At the PET-MAD-S 1.6+D3(BJ) (machine-learned potential) level, triclinic C6H22Br4N2Sn [P-1] (under 1 GPa) shows an average volume per atom of 10.6 A^3/atom.

At the PBEsol level, cubic FeMnSnV [F-43m] shows a mean density of states in a window of roughly ±0.2 eV centred on E_F of 0.261 states/eV per atom, a mean Fermi velocity ⟨v_F⟩ of 2.244 10⁵ m/s, a VRH shear modulus G of 102.9 GPa, a Young's modulus (Voigt–Reuss–Hill average) of 267.9 GPa, an elastic stiffness c11 of 366.7 GPa and an elastic stiffness c12 of 153.7 GPa.

At the SevenNet-0 (machine-learned potential) level, orthorhombic GePd3Si2Ti3 [Imm2] (remark: without LO-TO splitting) shows a highest Γ-point phonon frequency of 273 1/cm.

At the r2SCAN-L level, rhombohedral Ag2Br6W [R-3] shows a reflectivity at 589 nm of 17.85 %, a 589 nm refractive index of 2.131, a k (589 nm) of 0.757, a 193 nm refractive index of 2.261 and a k (193 nm) of 0.901.

Experimentally, C6H8N2O2 (P21/c) at ambient pressure has a volume of 9.31 Å³/atom (293 K, diffraction). According to rVV10, monoclinic C6H8N2O2 [P2_1/c] (under 8 GPa) has an average volume per atom of 6.8 A^3/atom.

At the PBEsol level, monoclinic BiGeSe2Y4 [P2/m] shows an average volume per atom of 25.3 A^3/atom.

At the r2SCAN level, orthorhombic Co5IrNi [Cmmm] (ε_biax = +2% in the (100) plane) (remark: doubtful) shows an average volume per atom of 11.5 A^3/atom.

At the r2SCAN+rVV10 level, rhombohedral Br6MnSr2 [R-3] shows a formation enthalpy of -2.17 eV/atom.

At the PBEsol level, tetragonal AgFRaS [P4/nmm] (ε = +3% along [001], all other strain components zero) shows a directionally averaged hole effective mass (harmonic mean) of 0.659 m_e, an elastic strain energy of 3.891 meV atom⁻¹ and a tension-positive uniaxial stress of 2.149 GPa.

According to r2SCAN, Nb3SnGe5 [C2] has a mean density of states in a window of roughly ±0.2 eV centred on E_F of 0.400 states/eV per atom.

According to PET-OMAD-S (machine-learned potential), Sc2RhCu [Fm-3m] has a VRH shear modulus G of 40.15 GPa, a Young's modulus (Voigt–Reuss–Hill average) of 107.9 GPa, an elastic stiffness c11 of 152.6 GPa, an elastic stiffness c12 of 95.94 GPa, an elastic stiffness c44 of 50.70 GPa and a Poisson's ratio (Hill) of 0.343.

According to PBEsol+DMFT, monoclinic Co2Pt3 [C2/m] (cell parameters taken from Co2Ni3) has a maximum long-time d-shell magnetic moment in the paramagnetic phase of 0.434 μ_B, a highest instantaneous on-site magnetic moment of the d electrons of 1.459 μ_B and a quasiparticle mass enhancement factor m*/m_b of 1.451.

At the r2SCAN-L level, rhombohedral Ga2Nb3Ru3 [R3m] (cell parameters taken from V3Ru3Ga2) shows a mean density of states in a window of roughly ±0.2 eV centred on E_F of 0.689 states/eV per atom.

According to rVV10, rhombohedral Nb4Se10W [R3m] has a mean density of states in a window of roughly ±0.4 eV centred on E_F of 0.623 states/eV per atom.

At the PET-OMat-S (machine-learned potential) level, tetragonal BeMgP4Si2 [I-4] shows an average volume per atom of 19.0 A^3/atom.

According to r2SCAN, tetragonal As2CSc4 [I4/mmm] has a bulk modulus K of 97 GPa.

At the GW (G0W0 from HSE06) level, monoclinic Ag2CdSSnTe3 [Cm] (ordered Cm structure with 67% unlike-atom pairs) shows a theoretical electronic band gap of 0.59 eV.

When F5FeRb2 (Pnma) is measured, the volume is 16.48 Å³/atom (diffraction). According to HSE06, tetragonal F5FeRb2 [P4/mmm] has an average volume per atom of 19.7 A^3/atom.

In the lab, unstrained SiC (3C, F-43m) shows a smallest direct gap of 6.0 eV (298 K). According to SG4, 36H-silicon carbide [P3m1] (ε_biax = -1.5% in the (0001) plane) has a theoretical direct gap E_g,dir of 2.729 eV.

According to GLLB-SC, tetragonal Al2SSe2 [I4_1md] (under 4 GPa) has a theoretical direct gap E_g,dir of 3.949 eV.

Experimentally, WOCl3 (phase not stated) has a formation enthalpy of -694.1 kJ/mol (single crystal). At the rev-vdW-DF2 level, WOCl3 [C2/m] shows a formation enthalpy of -1.35 eV/atom.

At the HSE06 level, orthorhombic Au3Ta [Pmmn] shows a formation enthalpy of 0.00 eV/atom.

Measurements on WSe2 (P63/mmc) find a band gap of 1.16 eV (single crystal, indirect, photocurrent spectroscopy). At the HSE06 level, 2H-tungsten diselenide [P6_3/mmc] shows a theoretical electronic band gap of 1.52 eV.

According to LDA, monoclinic CCdCr2 [Cm] (uud state) has a mean density of states in a window of roughly ±0.4 eV centred on E_F of 0.855 states/eV per atom and a magnetic energy difference ΔE vs. the FM-start calculation of 0.000 meV per Cr atom.

At the revTPSS level, monoclinic Pt2SSeSnTe4 [Cm] shows a mean density of states in a window of roughly ±0.2 eV centred on E_F of 0.195 states/eV per atom.

According to LDA, trigonal HfS3SnTe [P3m1] has a theoretical electronic band gap of 0.00 eV.

At the GW (G0W0 from HSE06) level, AgCdAlTe3 [Cm] (-0.8% biaxial strain in the (001) plane) shows a theoretical direct gap E_g,dir of 1.642 eV.

According to r2SCAN, cubic AgRh7 [Fm-3m] (ε_biax = -1.2% in the (001) plane) has a crystal density of 12.32 g/cc, a nearest-neighbor distance averaged over all atoms of 2.679 Å, a distance from rhodium to the closest atom in its first coordination shell of 2.679 Å, a longest center-to-vertex distance in the Rh coordination polyhedron of 2.714 Å and an ε_zz (z normal to the (001) plane) of 1.322 %.

According to r2SCAN, monoclinic Cr2MnNbO8 [Cm] has a formation enthalpy of -2.32 eV/atom.

At the r2SCAN level, rhombohedral Be2Mg3Se2Te3 [R3m] ((0001) in-plane biaxial strain of +2%, no out-of-plane cell relaxation) shows a theoretical electronic band gap of 1.95 eV.

When SiO2 (P42/mnm) is measured, the optical gap is 8.75 eV (single crystal, 290 K, optical absorption threshold). According to r2SCAN, orthorhombic tridymite (SiO2) [C2221] has a theoretical direct gap E_g,dir of 6.334 eV.

At the HSE06 level, tetragonal Au2LaLi2 [I4/mmm] shows a formation enthalpy of -0.61 eV/atom.